crystal; space group; case; method; remark; atomic volume [Å3/atom]; experiment
BaSrH4; P4/mmm; -; PBEsol; -; 18.4; -
Ti4TaNb2Al9; Pmmm; +1% biaxial strain in the (010) plane; PET-OMat-S (machine-learned potential); -; 16.6; -
KI; Fm-3m; -0.5% uniaxial strain along [110]; PBEsol; -; 43.1; unstrained KI (Fm-3m): volume 44.09 Å³/atom (diffraction)
La2MgGe3Si3; Amm2; -; PBEsol; -; 21.3; -
Sn5C2Ge3; I-4m2; -; PBE; -; 24.5; -
LiAgSnNi3O8; R3m; -; PBEsol; -; 10.7; -
LaYAl2O6; R32; -; LDA; -; 10.2; -
MgAu; R-3m; -; PBE; doubtful: it relaxed to a cell whose proportions differ from the given one's by over 8%; 19.9; MgAu (Pm-3m): volume 17.31 Å³/atom (diffraction)
ZrHf2TaSi8; C222; -; PBE; -; 15.9; -
NbWMo2; P2/m; +2% biaxial strain in the (001) plane; PBE; -; 16.7; -
sulvanite-type Cu3TaTe4; -; -; PBE; -; 27.2; -
Ba3HfTi2O9; Amm2; -1% uniaxial strain along [001]; PBE; -; 13.6; -
RuNiGeSi; Pm; -; PBEsol; -; 13.3; -
KNbO3; P4mm; -2.25% uniaxial strain along [110]; PBEsol; -; 12.7; unstrained KNbO3 (P4mm): volume 12.98 Å³/atom (diffraction)
HfZr2TiSe8; R3m; -; MACE-MPA-0 (machine-learned potential); -; 21.6; -
ZnGa2SiO6; P4/mmm; -; r²SCAN; -; 9.8; -
GaSb; R-3m; at 2 GPa; PBEsol+D3(BJ); -; 21.2; -
HfNbTi2O8; Pmmm; -3.6% biaxial strain in the (001) plane; r²SCAN; -; 10.7; -
CrMnV2O8; C2/m; -; LDA; -; 11.1; -
ZnZr2NiIn; Cmmm; at 2.5 GPa; PBE; -; 18.1; -
Ba2ZrPbO6; P4/mmm; +2% uniaxial strain along [110]; PBEsol; -; 15.3; -
Cu4GaTaO8; I-4m2; -; PBEsol; -; 11.5; -
Pt2PdNiSi4; Pm; +1% biaxial strain in the (001) plane; PBEsol; -; 14.2; -
3R-CuRhO2; -; +3% biaxial strain in the (0001) plane; SevenNet-0 (machine-learned potential); -; 12.6; unstrained CuRhO2 (R-3m): volume 11.71 Å³/atom (diffraction)